DFT results

Compound, Symmetry, Functional, Volume [Å³ per atom], observed
orthorhombic C4H14GaN, No. 62, r²SCAN+rVV10, 9.0, "volume 9.77 Å³/atom (220 K, diffraction)"
monoclinic C7H3KN2O6, No. 15, r²SCAN+rVV10, 11.4, "volume 12.21 Å³/atom (298 K, diffraction)"
tetragonal MgPdAg2, No. 123, r2SCAN, 16.4, -
monoclinic CaAu2Al3, No. 12, r2SCAN, 19.4, -
AgCrTiS4, I212121, r2SCAN, 19.2, -
CoPSe, Pmn21, r2SCAN, 14.9, -
triclinic C22H18CuN10O14S4, No. 2, r²SCAN+rVV10, 10.7, -
tetragonal Ti3Co4In, No. 123, r2SCAN, 13.7, -
tetragonal Hf5Zn, No. 123, r2SCAN, 21.0, -
orthorhombic NbFeCo, No. 74, r2SCAN, 13.5, -
C14 Mo2Co3Si, -, r2SCAN, 11.9, -
orthorhombic Ba3Pt4Al4, No. 63, r2SCAN, 23.9, -
Fe2AlGe, P4/mmm, r2SCAN, 12.3, -
monoclinic Se2S, No. 4, r²SCAN+rVV10, 26.8, -
rhombohedral YZrSb2, No. 166, r²SCAN+rVV10, 26.8, -
monoclinic La7Y5, No. 12, r2SCAN, 36.2, -
TaMoC, P3m1, r2SCAN, 13.1, -
Zr2AgAl, P4/mmm, r2SCAN, 19.4, -
orthorhombic BaPt2Al3, No. 63, r2SCAN, 20.1, -
Mn2Pd8Sb, C2/m, r2SCAN, 15.4, -
K3Sc2US6, C2/m, r2SCAN, 24.6, -
orthorhombic Rb2LiBaCl5, No. 36, r²SCAN+rVV10, 27.5, -
rhombohedral Ba3La3MgTe8, No. 166, r²SCAN+rVV10, 39.4, -
orthorhombic lithium peroxide (Li2O2), No. 71, r2SCAN, 8.4, Li2O2 (P63/mmc): volume 8.37 Å³/atom (diffraction)